Calculated properties

NaAuTe [P6_3/mmc], +1% uniaxial strain along [0001] by PBE -> volume 28 A^3/atom; vs experiment: unstrained NaAuTe (P63/mmc): volume = 25.54 Å³/atom (diffraction)
Ga2Al2Sb3P [P3m1] by PBEsol -> volume 27 A^3/atom
TaNbO5 [I4mm] by PBEsol -> volume 19 A^3/atom
Mo3SnS8 [P-6m2] by r²SCAN+D3(BJ) -> volume 19 A^3/atom
CdSnGe2O7 [C2], -1.6% biaxial strain in the (001) plane by r2SCAN -> volume 13 A^3/atom
Zn10SSe8Te [Cm], -3% biaxial strain in the (001) plane by PBE+D3(BJ) -> volume 22 A^3/atom
layered perovskite distrontium ruthenate by PBEsol -> volume 13 A^3/atom; vs experiment: volume = 13.75 Å³/atom (diffraction)
PbCdS2 [R3m] by PET-OMat-S (machine-learned potential) -> volume 31 A^3/atom